Simulation summary

We ran MACE-MPA-0 (machine-learned potential) on Al4Pt3Ru (P4/mmm) and found that its bulk modulus K is 215 GPa.
We ran r²SCAN on TlSe-type GaInSe2 (under 2 GPa) and found that its volume is 24.6 A^3/atom.
We ran HISS on TiB (I41/amd) and found that its density of electronic states g(E) within roughly 0.2 eV on either side of the Fermi level is 0.296 states/eV per atom.
When ZnRu2Mn (Fm-3m) is calculated with PBEsol (remark: not the ground state), the density of electronic states g(E) within roughly 0.2 eV on either side of the Fermi level is 1.158 states/eV per atom, the avg. Fermi velocity v_F is 2.699 10⁵ m/s, the DOS spin polarization near E_F is 21.15 %, the polycrystalline shear modulus in the Voigt-Reuss-Hill approximation is 74.59 GPa, the isotropic Young's modulus in the Voigt–Reuss–Hill (VRH) scheme is 202.4 GPa and the elastic stiffness coefficient c11 is 269.9 GPa.
We ran PET-OMat-S (machine-learned potential) on InSc2YN4 (Pmmm) and found that its polycrystalline shear modulus in the Voigt-Reuss-Hill approximation is 107.4 GPa, its isotropic Young's modulus in the Voigt–Reuss–Hill (VRH) scheme is 266.2 GPa, its VRH Poisson's ratio is 0.239, its longitudinal wave speed c_L in a polycrystal is 7.421 km s⁻¹, its aggregate shear-wave velocity V_S is 4.345 km s⁻¹ and its Debye temperature from elastic constants is 613.9 K.
When In4HgP4Te (R3m) is calculated with r2SCANh+SOC, the theoretical direct band gap is 0.260 eV.
When Sn2Cu4La (I4/mcm) is calculated with PET-OMat-S (machine-learned potential), the heat of formation is -0.29 eV/atom.
When CaZnSiGeN4 (I-4) (-1% biaxial strain in the (001) plane) is calculated with r²SCAN, the elastic strain energy is 0.890 meV/atom and the average in-plane normal stress (+ tensile, − compressive) is -1.238 GPa.
We ran PBEsol on AuAl (P213) (remark: doubtful: the cell is unstable against strain in DFT) and found that its elastic stiffness coefficient c11 is 58.80 GPa, its elastic stiffness coefficient c12 is 148.8 GPa and its elastic stiffness coefficient c44 is 18.40 GPa.
When Ga2SeSTe (Cc) is calculated with mTASK, the median optical transition energy is 6.693 eV.
We ran r²SCAN on CdAuY2 (Fm-3m) and found that its lowest zone-center optical phonon frequency (negative if imaginary) is 43.43 1/cm.
We ran HSE06 on Al3IrNb2 (P63/mmc) (remark: doubtful: it includes the strain energy of another functional's geometry) and found that its heat of formation is -0.75 eV/atom.
When BaSiO3 (P212121) ((001) in-plane biaxial strain of +1.2%) is calculated with HSE06, the theoretical direct band gap is 6.431 eV and the median optical transition energy is 13.11 eV.
We ran GFN1-xTB (tight binding) on InB3P3As (Cm) (-1% biaxial strain in the (001) plane) and found that its density of electronic states g(E) within roughly 0.2 eV on either side of the Fermi level is 0.049 states/eV per atom.
We ran HISS on C24H16 (P21) and found that its theoretical direct band gap is 1.726 eV. Experimentally, C24H16 (P21) has an optical gap of 2.21 eV (film, UV-vis absorption onset).
We ran optB88-vdW on rammelsbergite (NiAs2) (Pnnm) ((001) in-plane biaxial strain of +1.5%) and found that its density of electronic states g(E) within roughly 0.2 eV on either side of the Fermi level is 0.414 states/eV per atom.
When SnHgBeSe4 (I-4) is calculated with PBEsol (remark: without LO-TO splitting), the maximum zone-center phonon frequency (no LO-TO splitting) is 494 1/cm.
We ran PBEsol on Hg4SSeTe2 (Fmm2) and found that its volume is 30.8 A^3/atom.
We ran RPA@r2SCAN on TaCuGa2 (P4/mmm) and found that its heat of formation is -0.22 eV/atom.
When Hf2TiS6 (P-31m) is calculated with optPBE-vdW, the elastic stiffness coefficient c33 is 32.21 GPa, the elastic stiffness coefficient c44 is 7.94 GPa and the VRH Poisson's ratio is 0.228.
We ran r²SCAN on CoRu4WMo2 (C2/m) (under 5 GPa) and found that its volume is 13.8 A^3/atom.
When NiPt2CoMn2 (P4mm) is calculated with PBEsol (remark: not the ground state), the elastic stiffness coefficient c13 is 176.6 GPa, the elastic stiffness coefficient c33 is 252.4 GPa, the elastic stiffness coefficient c44 is 114.2 GPa, the largest single-site spin moment (m_max) is 3.651 μB, the VRH Poisson's ratio is 0.320 and the longitudinal wave speed c_L in a polycrystal is 4.793 km s⁻¹.
When Zr2Ge (P4/nmm) is calculated with TM, the volume is 19.8 A^3/atom.
When AlMn2B2 MAB phase (↑↑ spin arrangement) is calculated with HSE06, the theoretical E_gap is 0.00 eV. Experiment gives AlMn2B2 (Cmmm) a band gap of 0 eV (metallic, no gap).